ordered Zr0.5Ti0.5O2 (space group P-3m1, trigonal) was studied in HSE03, where its computed minimum direct band gap equals 4.786 eV. Experimentally, Zr0.5Ti0.5O2 (alloy, Pbcn) has a band gap of 3.65 eV (diffuse reflectance at room temperature).

Within MACE-MPA-0 (machine-learned potential), Fe5 Ni5 Y2 (space group Amm2, orthorhombic) is found to have an enthalpy of formation of -0.17 eV atom⁻¹.

ordered Ge0.25Si0.75 (space group R-3m, rhombohedral) was studied in MACE-MPA-0 (machine-learned potential), where its Hill-averaged shear modulus GH equals 45.95 GPa, its VRH Young's modulus equals 116.0 GPa, its elastic tensor component C11 equals 151.2 GPa, its elastic tensor component C12 equals 50.13 GPa, its elastic tensor component C13 equals 41.14 GPa and its elastic tensor component C33 equals 163.9 GPa.

Within HSE06, CuSbBr4 (space group P2/m) (at 1 GPa) (remark: doubtful: the step to a band edge, which was taken from another method's bands, may not hold here) is found to have a computed band gap of 1.72 eV.

1T-hafnium disulphide was studied in PBEsol0, where its computed band gap equals 2.31 eV. In the lab, HfS2 (P-3m1) shows a band gap of 2.0 eV (indirect).

Within MACE-MPA-0+D3(BJ) (machine-learned potential), ordered Ge1.5Si1.5N4 (space group Pm, monoclinic) is found to have a volume of 11.4 Å³/atom.

Lu3GeN3O2 (space group Fmm2) was studied in MACE-MPA-0 (machine-learned potential), where its lowest ω_opt(Γ) (< 0 if imaginary) equals -71.41 1/cm.

zirconium dioxide (space group P42/nmc, tetragonal) (pressurized to 5 GPa) was studied in PBEsol, where its volume equals 10.7 Å³/atom. In experiments on ZrO2 (P42/nmc) at ambient pressure, the volume is 11.16 Å³/atom (diffraction).

ordered In0.5Ga0.5Se (space group I222, orthorhombic) was studied in PBE, where its enthalpy of formation equals -0.44 eV atom⁻¹.

Within PBEsol, Li3Co2NiO6 (space group C2/m) (+1.6% biaxial strain in the (001) plane) is found to have a maximum first-shell Li–neighbour separation r_max of 2.292 Å and a lattice strain Δd/d0 of the (001) planes of -1.266 %.

Within PBEsol, SiO2 (space group P6222) (+2% biaxial strain in the (10-10) plane, other dimensions held) is found to have an electron effective mass of 0.51 mₑ. In experiments on SiO2 (amorphous), the electron mass is 0.5 m_e (film, tunnelling effective mass, thermally grown thin oxide, Fowler-Nordheim tunnelling).

ordered Ta0.5Nb0.5C (space group P-6, hexagonal) (+1.2% (0001) biaxial strain) was studied in PBEsol, where its lattice strain Δd/d0 of the (0001) planes equals -1.001 %.

Re1 S3 Se1 Sn1 (space group P3m1, trigonal) (pressurized to 1 GPa) was studied in HSEsol, where its maximum local spin moment equals 2.012 Bohr magnetons.

Within AM05, RuSi2 (space group Fm-3m) is found to have a lowest ω_opt(Γ) (< 0 if imaginary) of 272.0 1/cm.

Within PBE, ordered Mg0.25Hg0.75S (space group Amm2, orthorhombic) is found to have an enthalpy of formation of -0.46 eV atom⁻¹.

Within PBE+D3(BJ), HfSnS4 (space group P-3m1) (+1.2% biaxial strain in the (0001) plane) is found to have a computed minimum direct band gap of 1.675 eV.

Ag9 In2 Sn1 (space group P-3m1, trigonal) was studied in WC, where its D(E) averaged from about 0.4 eV below to about 0.4 eV above EF equals 0.290 states/eV per atom.

Cs2 I6 Pd1 (space group I4/mmm, tetragonal) (+1% (001) biaxial strain) was studied in GW (G0W0@PBE), where its computed band gap equals 0.81 eV.

Within MACE-MPA-0 (machine-learned potential), In3GaPSb3 (space group Pmm2) (+2.25% biaxial strain in the (001) plane, other dimensions held) is found to have a lowest ω_opt(Γ) (< 0 if imaginary) of 43.61 1/cm.

AlRu (space group Pm-3m) (on the lattice of HfRu) was studied in revPBE, where its K0 equals 57 GPa.

Within PBE, ordered Cd0.5Hg0.25Zn0.25Se (space group Cm, monoclinic) (-2% (001) biaxial strain) is found to have a strain energy of 4.262 meV per atom and a ⟨σ∥⟩ (tension positive) of -1.226 GPa.

Na2YSe2F (space group Cmmm) was studied in SevenNet-0 (machine-learned potential), where its lowest ω_opt(Γ) (< 0 if imaginary) equals 40.65 1/cm.

Within PET-OMat-S (machine-learned potential), Co2 Ir1 (space group P3m1, trigonal) ((0001) in-plane biaxial strain of -3%, no out-of-plane cell relaxation) is found to have a strain energy of 36.04 meV per atom and a ⟨σ∥⟩ (tension positive) of -17.17 GPa.

ordered MoS0.5Se1.5 (space group P-6m2, hexagonal) (+1.5% (0001) biaxial strain) was studied in HSE06@PBE, where its computed minimum direct band gap equals 1.320 eV.